Computed values

Formula	Symmetry	System	Theory	Remark	Calculated direct band gap [eV]	experiment
NaMoO2(11-20) slab	R-3m	5.7 Å film	PBE	doubtful: the gap is so narrow that the bands may be crossed or inverted	0.101	-
R-niobium(V) oxide	-	-	revPBE	-	2.729	Nb2O5 (orthorhombic, Pbam): band gap = 3.5 eV
CdZn4SSe4	Imm2	(100) surface, 6.1 Å film	HSE06@PBE	-	2.749	-
GaS	R-3m	sheet, 1 layer	HSE06@PBE	-	3.542	GaS (3-layer polytype, R-3m): band gap = 2.55 eV (film, room-temperature photoluminescence)
Cd3SSeTe	Imm2	(010) surface, 6.6 Å film	HSE06@PBE	-	1.910	-
cadmoselite (cadmium selenide)	-	(10-10) facet, 14.9 Å film	PBEsol	-	1.004	bulk CdSe (hexagonal, P63mc): band gap = 1.7 eV
Si5C2Ge3(100) slab	I-4m2	3.6 Å film	LDA	doubtful: the gap is so narrow that the bands may be crossed or inverted	0.563	-
Pb2SSe(11-20) slab	R-3m	4.2 Å film	PBEsol	-	1.830	bulk PbS0.5Se0.5 (alloy, Fm-3m): band gap = 0.33 eV (300 K)